Calculated properties

the Mg5O6Zn(100) surface (space group C2/m) (slab thickness = 19.0 Å) was studied in vdW-DF2, where its E_vac − E_VBM equals 5.23 eV.

V(Cu)× in Cu2GaInO4 (space group P-3m1) (pure-element reservoirs, 32-atom supercell) was studied in DFT (PBE), where its defect formation energy equals 0.97 eV.

Within DFT (LDA), rock-salt CGe (space group Fm-3m) (remark: doubtful: it includes the strain energy of another functional's geometry) is found to have a heat of formation of 1.18 eV atom⁻¹.

Al2B2GaN5 (space group Cm) was studied in SevenNet-l3i5 (machine-learned potential), where its heat of formation equals -0.91 eV atom⁻¹.

Within DFT (PBEsol), BaO3Ti (space group Pm) (with -1% equibiaxial strain applied parallel to (001)) is found to have an a-axis lattice constant of 3.928 Å, a lattice parameter b of 3.928 Å and a unit cell dimension c of 4.129 Å.

Within hybrid DFT (HSE06), the (110) surface of zircon-type LuVO4 (space group I41/amd) (7.4 Å film) is found to have a calculated lowest direct band-gap energy E_dir of 4.151 eV. In experiments on bulk LuVO4 (I41/amd), the band gap is 3.87 eV (luminescence excitation spectra).

Within DFT (r2SCAN), MoP3TaW (space group Amm2) (remark: doubtful: it includes the strain energy of another functional's geometry) is found to have a heat of formation of -0.71 eV atom⁻¹.

The (001) surface of orthorhombic NaO4Cl (space group Cmcm) (7.1 Å film) was studied in DFT (PBEsol), where its ⟨d_NN⟩ equals 1.605 Å, its slab thickness between the outermost nuclei equals 5.985 Å and its minimum atomic pair distance r_min equals 1.443 Å.

Within DFT (PBE), the (11-20) surface of WSiC2 (space group P63mc) (7.8 Å film) is found to have an electronic density of states near the Fermi level (within about 0.2 eV) of 0.294 states/eV per atom.

V(Ag)× (next to 10 Ag and 2 Zn) in Ag3Zn (space group Cmmm) (in the zinc-rich limit, using a cell of 32 atoms) was studied in SevenNet-l3i5 (machine-learned potential), where its defect formation energy equals 0.57 eV.

Within DFT (PBE), the L12 MnPt3(111) surface (slab thickness = 6.8 Å) is found to have an electronic density of states near the Fermi level (within about 0.2 eV) of 1.078 states/eV per atom, a spin polarisation of the electronic states near the Fermi level of -6.01 % and a maximum local spin moment of 4.059 μB.

Within r2SCAN+D3(BJ), N3Sc2V (space group P-3m1) is found to have a softest optical mode frequency at q = 0 (negative if unstable) of 175.0 cm^-1.